Formula	Symmetry	Case	Theory	Remark	Result	experiment
double perovskite AlLiNa2H6	-	-	r²SCAN	-	directionally averaged hole effective mass (harmonic mean) 0.637 m_0	-
ZrNbTi2Si4	Pmmm	-	PBEsol	-	formation energy per atom -0.55 eV atom⁻¹	-
MgCoNi2C	P4/mmm	+3% shear strain between [100] and [001]	PBEsol	-	nearest-neighbor distance averaged over all atoms 2.014 Å; d_min(C–first shell) 1.838 Å; maximum first-shell C–neighbour separation r_max 1.896 Å	-
trigonal PtSnS4	P-3m1	-	PBE+D3(BJ)	-	bulk modulus B0 46 GPa	-
rhombohedral AgCo	R-3m	-	LDA	-	magnetization M 0.83 μ_B/atom	-
TaTiC2	P4/mmm	+0.8% uniaxial strain along [100]	PET-OMat-S (machine-learned potential)	-	cell volume per atom 10.8 Å^3/atom	-
monoclinic ordered Ge0.25Si0.75O2	C2	ε_[010] = -1%, uniaxial	PET-MAD-S 1.6 (machine-learned potential)	-	ΔE vs. the undeformed cell 0.209 meV atom⁻¹; uniaxial stress (tension positive) -0.474 GPa	-
face-centered cubic Pb	-	-	LDA	-	cell volume per atom 28.9 Å^3/atom	volume = 30.32 Å³/atom (diffraction)
trigonal ordered Cd0.5Hg0.5S0.5Te0.5	P3m1	(0001) in-plane biaxial strain of -1%	r2SCAN+rVV10	-	calculated Eg 0.00 eV	-
orthorhombic ordered Zr0.5Ti0.5Si2	F222	-	PBEsol	-	unit cell dimension a 4.926 Å; b 8.423 Å; unit-cell edge length c 8.734 Å; ρ_calc 4.608 g cm⁻³; nearest-neighbor distance averaged over all atoms 2.589 Å	-
cubic SrTiO3	Pm-3m	+2% biaxial strain in the (110) plane, other dimensions held	PET-OMat-S (machine-learned potential)	-	ΔE vs. the undeformed cell 11.88 meV atom⁻¹; mean biaxial stress (tension positive) 7.402 GPa	-
trigonal SbBP2	P3m1	cell parameters taken from AlBP2	PET-MAD-S 1.6 (machine-learned potential)	-	lowest Γ-point phonon frequency excluding acoustic modes (imaginary reported as negative) -141.9 cm-1	-
B2 AlNi	Pm-3m	ε_[111] = +1%, uniaxial	PBEsol	-	mean density of states in a window of roughly ±0.2 eV centred on EF 0.408 states/eV per atom; mean magnitude of the group velocity on the Fermi surface 7.443 10⁵ m/s; ΔE vs. the undeformed cell 1.043 meV atom⁻¹; uniaxial stress (tension positive) 2.945 GPa	-
rhombohedral ordered Ge0.1Si0.9	R3m	(0001) in-plane biaxial strain of +3%	PBEsol	doubtful: the gap is so narrow that the bands may be inverted	directionally averaged hole effective mass (harmonic mean) 0.212 m_0	-
TaNbCN	R3m	-	WC	-	mean density of states in a window of roughly ±0.2 eV centred on EF 0.297 states/eV per atom; mean magnitude of the group velocity on the Fermi surface 7.853 10⁵ m/s	-
CdBr2	-	sheet	HSE06@PBE	-	conduction band minimum below the vacuum level 3.76 eV	-
orthorhombic TiSiO4	Pmn2_1	-	rigid-ion Morse (force field)	-	lowest Γ-point phonon frequency excluding acoustic modes (imaginary reported as negative) -33.92 cm-1	-
rhombohedral ZrBi2PbO6	R32	under 6 GPa	r²SCAN	-	cell volume per atom 15.5 Å^3/atom	-
trigonal SnHfS4	P3m1	-	LDA+SOC	-	average electron effective mass 0.56 m_0	-
trigonal Fe2Mn	P-3m1	-	PET-OMat-S (machine-learned potential)	-	formation energy per atom 0.07 eV atom⁻¹	-
Mg2PBr	-	free-standing 2D crystal	RPBE	without LO-TO splitting	top zone-centre optical mode 412 cm-1	-
tetragonal CuBaTeF	P4/nmm	-	WC	-	directionally averaged hole effective mass (harmonic mean) 0.497 m_0	-
orthorhombic MnS	Cmc2_1	-	PBEsol	-	cell volume per atom 19.4 Å^3/atom	MnS (F-43m): volume = 21.95 Å³/atom (diffraction)
trigonal Al3Y2BN6	P3m1	cell parameters taken from Sc2Al3BN6	r²SCAN	-	average electron effective mass 0.31 m_0	-
orthorhombic Zn4CuMn3	Cmmm	-	WC	-	mean density of states in a window of roughly ±0.2 eV centred on EF 0.673 states/eV per atom; spin polarization around the Fermi energy -48.80 %; max. atomic spin moment ms 2.945 μB	-
hexagonal AlBN2	P-62m	-	r2SCAN+rVV10	-	calculated Eg 3.16 eV	-
tetragonal AlScLa2O6	I4/m	(100) in-plane biaxial strain of +0.5%	PBEsol	-	average electron effective mass 0.68 m_0	-
InS	-	free-standing 2D crystal, uniaxial strain of -1.5% in the sheet plane, transverse to the shortest primitive vector	PBE+SOC	doubtful	directionally averaged hole effective mass (harmonic mean) 3.791 m_0	-
tetragonal TiO2	P4_2/nmc	-	RPBE	-	cell volume per atom 10.8 Å^3/atom	TiO2 (P42/mnm): volume = 10.41 Å³/atom (diffraction)
tetragonal GaLiO2	P4_12_12	-	PBEsol	-	formation energy per atom -2.09 eV atom⁻¹	-
ordered GeS0.5Se0.5	-	free-standing 2D crystal, isotropic in-plane strain of +1.2%	PET-MAD-S 1.6 (machine-learned potential)	doubtful: it relaxed to a cell whose proportions differ from the given one's by over 8%; without LO-TO splitting	top zone-centre optical mode 322 cm-1	-
rhombohedral Nb2Na2O3S3	R3	-	r²SCAN	doubtful	average electron effective mass 0.97 m_0	-